r2SCAN meta-GGA gives a Cd$_{15}$Zn$_{16}$AlPTe$_{31}$(01$\bar{1}$) slab (P1) an E$_{surf}$ of 0.3 J/m^2.
r²SCAN+rVV10 predicts that magnesium carbodiimide (R$\bar{3}$m) has a modulus of rigidity of 27 GPa and a Young's modulus E of 76 GPa.
r2SCAN meta-GGA predicts that a Ti$_{4}$N$_{5}$H(130) slab (I4) (remark: on (130), N next to Ti, H to N) has a r2SCAN final-state (FS) energy of NH$_{3}$ split into neighbouring adsorbates of -1.10 eV.
HSE06 hybrid DFT gives Mg$_{2}$HgF$_{6}$ (P4$_{2}$/mnm) a theoretical band-gap energy of 4.8 eV.
DD-RSH-CAM with spin-orbit coupling predicts that CdAl4As4Te (I-4) has a theoretical minimum direct energy gap less the fundamental gap with the dielectric-dependent range-separated hybrid DD-RSH-CAM of 0.19 eV.
r2SCAN meta-GGA gives Cs$_{2}$B$_{3}$C$_{13}$ (P6/mmm) a formation energy of -0.1 eV/atom.
r2SCAN meta-GGA gives a Pd$_{2}$AlSi(100) slab (P2$_{1}$) an E$_{surf}$ of 1.1 J/m^2.
r2SCAN meta-GGA predicts that the (211) surface of Pd6Zn2B (Fm-3m) (remark: perhaps lowered by a distortion) has an E$_{surf}$ of 1.5 J/m^2.
r²SCAN+D4 predicts that Sb16Te3 (R-3m) has a mass per unit volume of 6.51 g/cm^3, a decomposition energy (negative if stable) of 5 meV atom⁻¹ and a N(E$_{F}$) of 0.05 per eV per atom.
r2SCAN meta-GGA predicts that KSr$_{2}$GdSn$_{12}$O$_{16}$ (P3) (remark: the magnetic order is undecided) has a net magnetization of 0.2 μB/atom.
r2SCAN meta-GGA gives Li$_{15}$Mg$_{3}$N$_{7}$ (P3m1) a mass per unit volume of 2.00 g/cm^3, a decomposition energy (negative if stable) of 15 meV atom⁻¹ and a crystal binding energy relative to isolated atoms of 3.04 eV/atom.
r2SCAN meta-GGA predicts that Cu$_{2}$Ga$_{2}$TeSe$_{3}$ (C2) has a r2SCAN-calculated ε$_{inf}$ of 10.24.
r²SCAN+rVV10 predicts that MoTe$_{2}$O$_{7}$ (P2$_{1}$/c) has a net magnetization of 0.0 μB/atom.
r2SCAN meta-GGA predicts that a disilicon dinitride oxide(120) slab (Aea2) has an E$_{surf}$ of 2.6 J/m^2.
r2SCAN meta-GGA predicts that C40 vanadium disilicide (P6$_{2}$22) has a compression modulus of 188 GPa. Experimentally, VSi2 (P6222) has a bulk modulus of 167.2 GPa (single crystal, Hill average of measured single-crystal elastic constants).
a learned potential, on slabs that it relaxed and DFT didn't predicts that NaPd$_{3}$P$_{6}$ (C2/c) has a Wulff-averaged surface energy from slabs optimized by a machine learning interatomic potential without DFT relaxation of 1.14 J/m^2, an area fraction of the dominant facet family in the Wulff shape (MLIP-relaxed slabs, no DFT relaxation) of 46 %, a flatness of the Wulff polyhedron based on surface slabs relaxed only with a machine-learned force field of 1.89, a Wulff shape elongation (MLIP-relaxed slabs, no DFT relaxation) of 1.03 and a sphericity Ψ of the Wulff construction from slabs optimized with a machine-learned interatomic potential and not with DFT of 0.85.